DFT results

ordered Ga0.75Al0.25P0.25Sb0.75 [#25] by PET-MAD-S 1.6 (machine-learned potential) (remark: without LO-TO splitting) → highest zone-center phonon 372 cm-1
gold by DFT-r2SCAN → volume 17.6 Å³/atom [expt.: volume 16.96 Å³/atom (diffraction)]
Ni6SbSi [#123] by MACE-MPA-0 (machine-learned potential) → volume 11.8 Å³/atom
ordered Sn0.6Si0.4 [#160], +1.6% [11-20] uniaxial strain, lateral dimensions fixed by DFT-r2SCAN → mean distance to the nearest neighbour 2.582 Å, shortest distance from Sn to its first shell of neighbours 2.598 Å, longest distance from Sn to its first shell of neighbours 2.854 Å
ZrMo3S8 [Imm2], +1% biaxial strain in the (010) plane by r²SCAN+D3(BJ) → longest distance from S to its first shell of neighbours 2.584 Å, strain normal to the (010) plane -0.355 %
Sb3ScSe4Te2 [#8] by r²SCAN+D3(BJ) → hole mass (harmonic mean over directions) 0.337 m_e
ordered Hf0.5Ti0.5SSe [#164], -0.5% (0001) biaxial strain by r²SCAN+rVV10 → computed band gap 0.00 eV
Fe6AlGe2 [P-62m] by DFT-r2SCAN (remark: doubtful) → lowest optical phonon at the zone centre (negative if imaginary) -95.00 cm⁻¹